DFT results

Task: estimate the MACE-MPA-0 (machine-learned potential) result for tetragonal Y4Sb3Bi in I4/mmm, tetragonal.
Answer: Hill shear modulus 34.22 GPa, Young's modulus (Voigt–Reuss–Hill average) 85.47 GPa, second-order elastic constant C11 135.0 GPa, second-order elastic constant C12 17.75 GPa, second-order elastic constant C13 17.55 GPa and second-order elastic constant C33 135.1 GPa

Task: estimate the SevenNet-l3i5 (machine-learned potential) result for tetragonal AuY5Se4 in I4/m, tetragonal.
Answer: Hill shear modulus 22.45 GPa, Young's modulus (Voigt–Reuss–Hill average) 59.75 GPa, second-order elastic constant C11 122.3 GPa, second-order elastic constant C12 32.99 GPa, second-order elastic constant C13 15.92 GPa and second-order elastic constant C33 156.6 GPa

Task: estimate the MACE-MPA-0 (machine-learned potential) result for monoclinic SnIn2PdCu5Sb in Pm, monoclinic.
Answer: Hill shear modulus 14.08 GPa, Young's modulus (Voigt–Reuss–Hill average) 39.77 GPa, highest zone-center phonon frequency of the computed cell 206.8 cm^-1, Poisson's ratio (Hill) 0.412, isotropic aggregate V_P 3.374 km/s and shear sound speed (polycrystalline) 1.303 km/s

Task: estimate the SevenNet-l3i5 (machine-learned potential) result for orthorhombic AuAgLa2 in Pmn2_1, orthorhombic.
Answer: Hill shear modulus 10.11 GPa, Young's modulus (Voigt–Reuss–Hill average) 28.58 GPa, highest zone-center phonon frequency of the computed cell 110.3 cm^-1, mixing energy relative to LaAu and LaAg in the Pnma structure 5.324 meV atom⁻¹, Poisson's ratio (Hill) 0.413 and isotropic aggregate V_P 2.844 km/s

Task: estimate the SevenNet-0 (machine-learned potential) result for Mg4Sc5Ni in P4/mmm (remark: doubtful: it relaxed to a cell whose proportions differ from the given one's by over 8%).
Answer: Hill shear modulus 11.20 GPa, Young's modulus (Voigt–Reuss–Hill average) 31.44 GPa, second-order elastic constant C11 81.90 GPa, second-order elastic constant C12 51.28 GPa, second-order elastic constant C13 55.34 GPa and second-order elastic constant C33 51.43 GPa

Task: estimate the SevenNet-l3i5 (machine-learned potential) result for monoclinic ordered Mg0.25Hg0.25Zn0.5Se in Cm, monoclinic.
Answer: Hill shear modulus 17.15 GPa, Young's modulus (Voigt–Reuss–Hill average) 45.99 GPa, Poisson's ratio (Hill) 0.341, isotropic aggregate V_P 3.659 km/s, shear sound speed (polycrystalline) 1.797 km/s and Debye temperature derived from elastic moduli 202.2 K

Task: estimate the MACE-MPA-0 (machine-learned potential) result for trigonal GaZn2Sr3 in P-3m1, trigonal.
Answer: Hill shear modulus 21.12 GPa, Young's modulus (Voigt–Reuss–Hill average) 50.74 GPa, second-order elastic constant C11 57.87 GPa, second-order elastic constant C12 14.51 GPa, second-order elastic constant C13 12.63 GPa and second-order elastic constant C33 59.39 GPa

Task: estimate the MACE-MPA-0 (machine-learned potential) result for orthorhombic Ir4Fe2Cr3 in Immm, orthorhombic (remark: not the ground state).
Answer: Hill shear modulus 138.3 GPa, Young's modulus (Voigt–Reuss–Hill average) 341.5 GPa, highest zone-center phonon frequency of the computed cell 225.4 cm^-1, Poisson's ratio (Hill) 0.235, isotropic aggregate V_P 5.219 km/s and shear sound speed (polycrystalline) 3.073 km/s

Task: estimate the PET-MAD-S 1.6+D3(BJ) (machine-learned potential) result for monoclinic Ag2MgSiTeS3 in Cm, monoclinic.
Answer: Hill shear modulus 16.07 GPa, Young's modulus (Voigt–Reuss–Hill average) 43.98 GPa, highest zone-center phonon frequency of the computed cell 495.6 cm^-1, mixing energy relative to MgAg2SiTe4 and MgAg2SiS4 in the I-42m structure 14.71 meV atom⁻¹, Poisson's ratio (Hill) 0.368 and isotropic aggregate V_P 4.177 km/s

Task: estimate the MACE-MPA-0 (machine-learned potential) result for tetragonal YCaSe2 in P4/mmm, tetragonal.
Answer: Hill shear modulus 38.85 GPa, Young's modulus (Voigt–Reuss–Hill average) 96.39 GPa, second-order elastic constant C11 109.1 GPa, second-order elastic constant C12 57.01 GPa, second-order elastic constant C13 20.40 GPa and second-order elastic constant C33 143.2 GPa

Task: estimate the N12 result for reidite (ZrSiO4) in I41/a.
Answer: Hill shear modulus 112.9 GPa, Young's modulus (Voigt–Reuss–Hill average) 293.9 GPa, second-order elastic constant C11 449.6 GPa, second-order elastic constant C12 198.6 GPa, second-order elastic constant C13 155.8 GPa and second-order elastic constant C33 333.8 GPa
In experiments on ZrSiO4 (I41/amd), the shear modulus is 109.3 GPa (single crystal, 295 K, Voigt-Reuss-Hill average of measured adiabatic elastic constants). In experiments on ZrSiO4 (zircon, I41/amd), the Young's modulus is 195 GPa (298 K).

Task: estimate the PET-OMat-S (machine-learned potential) result for orthorhombic Sn8PdNi in C222, orthorhombic.
Answer: Hill shear modulus 19.54 GPa, Young's modulus (Voigt–Reuss–Hill average) 51.75 GPa, highest zone-center phonon frequency of the computed cell 169.1 cm^-1, mixing energy relative to PdSn4 and NiSn4 in the Ccce structure -0.131 meV atom⁻¹, Poisson's ratio (Hill) 0.324 and isotropic aggregate V_P 3.134 km/s